At the PBEsol level, a (311)-oriented surface of L12 Pt$_{3}$Ti (7.1 Å film) shows a work function of 4.99 eV. When Pt3Ti (Pm-3m) is measured, the work function is 5.02 eV (single crystal, (111) face, ultraviolet photoelectron spectroscopy).
According to HSE06, a (10$\bar{1}$0)-oriented surface of Zr$_{6}$CN$_{2}$ in #162 (19.6 Å film) has a work function of 3.03 eV.
According to r²SCAN, a (110)-oriented surface of AlCoY$_{2}$ in #123 (4.8 Å film) has a work function of 3.12 eV.
According to HSE06, a (110) thin film of CuAgLa$_{2}$ (about 8 Å thick, with Li for the outermost Ag) has a work function of 3.02 eV.
According to LDA, a (0001)-oriented surface of Al$_{3}$Co in #194 (7.5 Å film) has a work function of 3.70 eV.
At the r²SCAN level, the (11-20) surface of Co2Ni7 in P-31m (6.4 Å film) shows a work function of 4.63 eV.
According to r2SCAN+SOC, a (101)-oriented surface of Ta$_{2}$La$_{3}$N$_{6}$ in #139 (11.9 Å film) has a work function of 2.44 eV.
At the r2SCAN+D3(BJ)+SOC level, a (11$\bar{2}$0)-oriented surface of Rh$_{2}$Ir$_{7}$ in #162 (7.0 Å film) shows a work function of 5.21 eV.
At the AM05 level, a (001)-oriented surface of AgMo$_{6}$ in #69 (15.8 Å film) shows a work function of 4.28 eV.
According to rev-vdW-DF2, a freestanding sheet of PtTaTe$_{5}$ in #63 (1 layer) (remark: doubtful) has a work function of 4.97 eV.
At the PBEsol level, a (0001)-oriented surface of ordered W$_{0.6}$Mo$_{0.4}$ in #166 (4.5 Å film) shows a work function of 4.02 eV.
According to vdW-DF2, a (100)-oriented surface of Ge$_{9}$C in #44 (5.8 Å film) has a work function of 4.93 eV.